Simulation summary

DFT-PBEsol gives HfGeO4 (space group I41/a) a volume per atom of 10.3 Å^3/atom. When it is measured, the volume is 10.34 Å³/atom (diffraction). DFT-PBEsol predicts that monoclinic Cd4MgSe2Te3 (space group #8) has a calculated minimum direct energy gap of 0.717 eV. r2SCAN+SOC predicts that rhombohedral AlGaIrCa(11-20) (space group #160) (4.3 Å film) has an electronic DOS in a window of about ±0.2 eV centered on the Fermi energy of 0.520 states/eV per atom. vdW-DF-C09 predicts that cubic ordered Zn0.25Cd0.75Te (space group #215) (remark: doubtful: it includes the strain energy of another functional's geometry) has a formation energy of -0.22 eV per atom. SevenNet-l3i5 (machine-learned potential) gives Ag2Cu3AuI8 (space group C2) a transverse wave speed cT in a polycrystalline solid of 0.904 km/s and a Debye temperature (elastic) of 90.74 K. r2SCAN+rVV10 gives tetragonal WNbO4(110) (space group #109) (7.3 Å film) a surface formation energy of 1.67 J/m2. r2SCAN+SOC gives a Ta substitutional on Zn (TaZn) in tetragonal copper zinc tin sulfide (Cu2ZnSnS4) (space group #82) (1 in 5) a substitutional energy of 1.73 eV. DFT (r2SCAN) predicts that tetragonal CuY2La(110) (space group #123) (7.4 Å film) has an average nearest-neighbor distance of 2.999 angstrom, a slab thickness between the outermost nuclei of 4.877 angstrom and a shortest interatomic distance d_min of 2.840 angstrom.